Simulation summary

PBEsol predicts that LiYbTe2 (P4/mmm, tetragonal) has a volume of 26.5 Å³ per atom. TM gives Al2SnS (I-42d) a volume of 24.3 Å³ per atom. HSE06 gives Cu2CdSiSe2Te2 (Fmm2, orthorhombic) a volume of 25.4 Å³ per atom. r2SCAN predicts that CuInSiTe4 (I-4, tetragonal) has a volume of 31.7 Å³ per atom. EAM (force field) gives Ta3MoCo2Cu2 (P4mm, tetragonal) (remark: doubtful: it relaxed to a cell whose proportions differ from the given one's by over 8%) a volume of 14.5 Å³ per atom. r2SCAN gives Sr2Pt3LiSb4 (P-4m2, tetragonal) a volume of 23.6 Å³ per atom. r2SCAN predicts that Ta3Ni4 (I4/mmm, tetragonal) has a volume of 13.7 Å³ per atom. HSE06+D3 predicts that BaIn2O4 (R-3m, rhombohedral) has a volume of 17.0 Å³ per atom. As measured, BaIn2O4 (P21/c) has a volume of 14.68 Å³/atom (diffraction). HSE12 gives La3CP (Cmcm, orthorhombic) a volume of 25.0 Å³ per atom. PET-MAD-S 1.6 (machine-learned potential) predicts that SrPdCu4 (P-6m2, hexagonal) has a volume of 16.2 Å³ per atom. SevenNet-l3i5 (machine-learned potential) predicts that LiNaBi2Te4 (P2/m, monoclinic) has a volume of 32.0 Å³ per atom. HISS predicts that ZrNbMo2Cr4C4 (I4mm, tetragonal) has a volume of 11.2 Å³ per atom. r2SCAN+D3(BJ) predicts that C30H12S4 (P-1) has a volume of 11.2 Å³ per atom. PBEsol predicts that Cd3Hg2STe4 (R3m, rhombohedral) has a volume of 32.3 Å³ per atom. r2SCAN predicts that Ba5V5O14 (P-3m1, trigonal) has a volume of 14.5 Å³ per atom. SCAN+rVV10 predicts that HfTa6Nb2 (P-3m1, trigonal) has a volume of 17.9 Å³ per atom.